Calculated properties

Na$_{4}$TeO$_{5}$ (space group P$\bar{1}$) (P = 16 GPa) was studied in PBE, where its volume equals 10.7 Å³/atom. As measured, Na4TeO5 (P-1) at ambient pressure has a volume of 11.88 Å³/atom (diffraction).
Within PBE, Sc3In2N5 (space group I4/mmm) (-1% biaxial strain in the (001) plane) is found to have an energy relative to the unstrained cell of 2.789 meV/atom and a mean in-plane stress, positive in tension of -3.603 GPa.
2H-BaCoO$_{3}$ (space group P6$_{3}$/mmc) ((0001) plane strained biaxially by +1%) was studied in PBEsol, where its strain normal to the (0001) plane equals -0.260 %.
MgGeN$_{2}$ (space group R3m) was studied in PBE0@PBE, where its calculated band gap equals 2.14 eV. As measured, MgGeN2 (Pna21) has a band gap of 4.28 eV (film, optical transmittance).
α-LiGaO$_{2}$ (-1.5% axial strain along [0001] at fixed cross-section) was studied in WC, where its calculated band gap equals 4.01 eV. Experimentally, unstrained LiGaO2 (Pna21) has a band gap of 5.6 eV (powder, optical band gap).
Within PBE, GaNbO$_{4}$ (space group Cmmm) is found to have a hole mass (harmonic mean over directions) of 1.760 m_e.
WMn (space group Cmmm) (+1.12% [100]/[001] shear strain) was studied in PBE, where its mean distance to the nearest neighbour equals 2.569 Å, its shortest distance from Mn to its first shell of neighbours equals 2.569 Å and its longest distance from Mn to its first shell of neighbours equals 3.137 Å.
Within PBEsol, LaFeAl$_{2}$O$_{6}$ (space group I$\bar{4}$2m) (remark: not the ground state) is found to have a formation energy of -2.65 eV/atom.
Within LDA, CaCdF$_{4}$ (space group P4/mmm) is found to have a formation energy of -3.27 eV/atom.
Within revTPSS, AlN (space group Fm$\bar{3}$m) (under uniaxial strain of +2% in the [111] direction) is found to have a volume of 8.5 Å³/atom. In the lab, unstrained AlN (P63mc) shows a volume of 10.43 Å³/atom (diffraction).
Within PBEsol, α-Si$_{3}$N$_{4}$ ((0001) plane strained biaxially by -1.5%) is found to have a calculated smallest direct gap of 4.886 eV. Experimentally, unstrained Si3N4 (P31c) has an optical gap of 5.6 eV (powder, diffuse reflectance edge).
RbNaPb$_{2}$Cl$_{6}$ (space group P4/mmm) was studied in SevenNet-l3i5 (machine-learned potential), where its volume equals 36.8 Å³/atom.
Within HSE06, Cd$_{5}$HgSe$_{5}$Te (space group P3m1) is found to have a calculated smallest direct gap of 0.596 eV.
InGaAsSb (space group P3m1) ((10$\bar{1}$0) plane strained biaxially by -1.6%) was studied in LDA, where its lattice constant c equals 6.949 Å, its density equals 5.848 g/cm³, its mean distance to the nearest neighbour equals 2.557 Å, its shortest distance from In to its first shell of neighbours equals 2.579 Å, its longest distance from In to its first shell of neighbours equals 2.690 Å and its strain normal to the (10-10) plane equals 1.392 %.
LiAsBr$_{4}$ (space group C2/m) was studied in PBE+D3(BJ) (remark: without LO-TO splitting), where its highest zone-center phonon frequency equals 288 cm-1.
Li4Au2AlPb (space group R3m) was studied in PBE, where its calculated band gap equals 0.00 eV.